DFT results

formula	space group	system	method	remark	result	experiment
Fe2Ba3S6	I4/mmm	-	DFT (PBEsol)	not the ground state	lowest zone-centre optic mode frequency (negative when imaginary) 41.92 cm^-1	-
AlRuTi6C4	P-6m2	-	PET-MAD-S 1.6 (machine-learned potential)	-	elastic stiffness constant C44 71.73 GPa; Poisson's ratio (Hill) 0.272; polycrystalline longitudinal sound velocity 7.759 km/s; speed of sound (shear waves, polycrystal) 4.346 km/s; θD^el 623.9 K	-
CoCd4	I4/m	+1.5% biaxial strain in the (001) plane	DFT (PBEsol)	without LO-TO splitting	highest-frequency Γ mode without LO–TO splitting 205 cm^-1	-
rhombohedral perovskite AlBiO3	-	-	DFT (r2SCAN)	-	volume per atom 11.1 A^3/atom	-
InCuHf	P6_3mc	-	WC	-	formation enthalpy -0.16 eV/atom	-
Mn2CSb	P6_3/mmc	-	SevenNet-0 (machine-learned potential)	doubtful: it relaxed to a cell whose proportions differ from the given one's by over 8%	Voigt–Reuss–Hill shear modulus 25.26 GPa; E_Hill 71.38 GPa; elastic stiffness constant C11 214.0 GPa; elastic stiffness constant C12 152.0 GPa; elastic stiffness constant C13 87.11 GPa; elastic stiffness constant C33 176.3 GPa	-
L12 Pt3Cu	Pm-3m	-	hybrid DFT (HSE06)	doubtful: it includes the strain energy of another functional's geometry	E − E(Cmmm) 12.93 meV atom⁻¹	-
NbV4Ge	Cmmm	-	PET-MAD-S 1.6 (machine-learned potential)	-	speed of sound (shear waves, polycrystal) 2.707 km/s; θD^el 373.7 K	-
InNa2SbI6	R3	-	MS2	doubtful: it includes the strain energy of another functional's geometry	formation enthalpy -0.84 eV/atom	-
Mo4C3Si	Pmm2	-	DFT (PBEsol)	-	electron-phonon resistivity at 300 K 23.1 μΩ·cm	-
MoIrPt	I4mm	-	PET-OMAD-S (machine-learned potential)	without LO-TO splitting	highest-frequency Γ mode without LO–TO splitting 247 cm^-1	-
GaNaO2	R-3m	+1% biaxial strain in the (0001) plane	DFT (r2SCAN)	-	lowest zone-centre optic mode frequency (negative when imaginary) 174.4 cm^-1; ⟨ε∞⟩ 3.333; directionally averaged long-wavelength refractive index 1.826; linear birefringence (e-ray index minus o-ray index) -0.187	-
CdPb3S3Se	R3m	-	DFT (r2SCAN)	-	D_calc 5.727 g/cm^3; average nearest-neighbour interatomic distance 2.716 Å; lattice parameter along the a axis 4.182 Å; unit-cell parameter c 52.21 Å; ⟨d⟩ from the Pb site to its 4 NNs 2.913 Å	-
GaAl3O4	C2	-	DFT (r2SCAN)	-	D_calc 3.481 g/cm^3; average nearest-neighbour interatomic distance 1.891 Å; lattice parameter along the a axis 4.992 Å; cell parameter along the b axis 8.288 Å; unit-cell parameter c 4.995 Å; lattice angle β of the conventional cell 97.67 degrees	-
MoPd2	R-3m	-	hybrid DFT (HSE06)	-	electronic density of states near the Fermi level (within about 0.2 eV) 0.771 states/eV per atom; average Fermi velocity 5.564 10⁵ m/s	-
Ag2HgSnS3Se	Cm	+2% uniaxial strain along [010]	PBE0-1/3	-	computed band gap 1.98 eV	-
MoN2F4	P-1	-	r2SCAN+rVV10	-	formation enthalpy -1.83 eV/atom	-
WNb	Fd-3m	-	DFT (r2SCAN)	-	electronic density of states near the Fermi level (within about 0.2 eV) 0.650 states/eV per atom; average Fermi velocity 7.293 10⁵ m/s; direction-averaged ωp 7.981 eV; (ρλ)_avg over directions 6.764 10⁻¹⁶ Ω m²; E − E(Cmmm) -21.12 meV atom⁻¹	-
CuPtLa2	Amm2	-	DFT-LDA	-	electronic density of states near the Fermi level (within about 0.2 eV) 0.973 states/eV per atom; average Fermi velocity 3.574 10⁵ m/s	-
Al4Ga3InP8	R3m	-	hybrid DFT (HSE06)	-	computed band gap 1.88 eV	-
CGe2Si5	P3m1	-	DFT (r2SCAN)	-	electronic density of states near the Fermi level (within about 0.2 eV) 0.057 states/eV per atom	-
TaRh2B4	Immm	-	DFT (r2SCAN)	-	volume per atom 9.5 A^3/atom	-
Cu10SnGe	C2/m	at 1.5 GPa	SG4	-	electronic density of states near the Fermi level (within about 0.4 eV) 0.289 states/eV per atom	-
HgSe	C2	-	evGW0@PBEsol	-	computed band gap 1.45 eV	HgSe (F-43m): band gap = 0.0 eV (zero-gap material)
Hg2LiBSe4	I-4	+1.5% biaxial strain in the (001) plane	DFT (PBEsol)	-	lowest zone-centre optic mode frequency (negative when imaginary) 28.05 cm^-1	-
Cd3MgTe2S2	Fmm2	-	DFT (r2SCAN)	-	formation enthalpy -0.82 eV/atom	-
TiZrN2O	C2/m	-	hybrid DFT (HSE06)	-	formation enthalpy -2.15 eV/atom	-
AgMg2GaO4	I-42m	-	SevenNet-0 (machine-learned potential)	-	bulk modulus K 108 GPa	-
Al2Ga4InP7	R3m	-	DFT (PBEsol)	-	orientationally averaged effective hole mass (harmonic average) 0.333 m_0; Voigt–Reuss–Hill shear modulus 46.63 GPa; E_Hill 117.6 GPa; elastic stiffness constant C11 151.7 GPa; elastic stiffness constant C12 50.25 GPa	-
Ba2BiNbO6	R-3	+2% biaxial strain in the (0001) plane, other dimensions held	HISS	-	computed band gap 3.76 eV	Ba2BiNbO6 (double perovskite, R-3): band gap = 2.8 eV (film, 300 K, UV-vis-NIR absorption)
Sn2HfSiO8	Cmm2	-	DFT (PBEsol)	-	orientationally averaged effective hole mass (harmonic average) 1.681 m_0; Voigt–Reuss–Hill shear modulus 109.9 GPa; E_Hill 282.6 GPa; Poisson's ratio (Hill) 0.285; polycrystalline longitudinal sound velocity 7.160 km/s	-
V2Mo	Fmmm	-	PET-OMat-S (machine-learned potential)	without LO-TO splitting	highest-frequency Γ mode without LO–TO splitting 241 cm^-1	-